According to r2SCAN meta-GGA, Ga2Al3P5 (R3m) (+2.4% uniaxial strain along [11-20]) has an average Poisson strain of -0.566 %.
According to PET-OMat-S (machine-learned potential), YCo2P2 (I4/mmm) has a bulk modulus B of 151 GPa.
As measured, SiO2 (P3121) has a volume of 12.62 Å³/atom (diffraction). According to r2SCAN meta-GGA, silica (SiO2) (C2/m) has a mean atomic volume of 8.2 Å³/atom.
According to HSE06 hybrid DFT, CsHg (Pm-3m) has a transverse sound velocity v_t of the polycrystalline aggregate of 0.717 km s⁻¹ and an elastic-constant Debye temperature T_D of 63.60 K.
At the vdW-DF-C09 level, KAu2P (I-42d) (ε_biax = -0.75% in the (001) plane) shows a reciprocal of the direction-averaged inverse hole effective mass of 0.258 m0.
At the MGGAC level, ytterbium(II) iodide (YbI2) (Pnma) (at the lattice parameters of EuI2) (remark: 4f levels left out) shows a theoretical energy band gap of 4.33 eV.
At the DFT-LDA level, K2Sb2TeSe3 (P1) shows an average electron effective mass of 0.36 m0.
At the DSH level, MgNa2SnS4 (I-4) (at the lattice parameters of MgNa2SnSe4) shows a theoretical lowest direct band-gap energy E_dir of 4.264 eV.
At the vdW-DF-cx level, černýite (copper cadmium tin sulfide) (uniaxially strained by -0.5% along [100]) shows a mean atomic volume of 21.4 Å³/atom.
At the HSE06 hybrid DFT level, Mg3SnPb2As3Sb3 (Cm) shows a mean atomic volume of 31.7 Å³/atom.
According to HSE06 hybrid DFT, FrAg2CuSe2 (C2/m) has a theoretical energy band gap of 2.81 eV.
At the DFT-LDA level, HfAuF6 (Fm-3m) shows a near-Fermi-level density of states (DOS, window half-width ≈ 0.2 eV) of 0.709 states/eV per atom.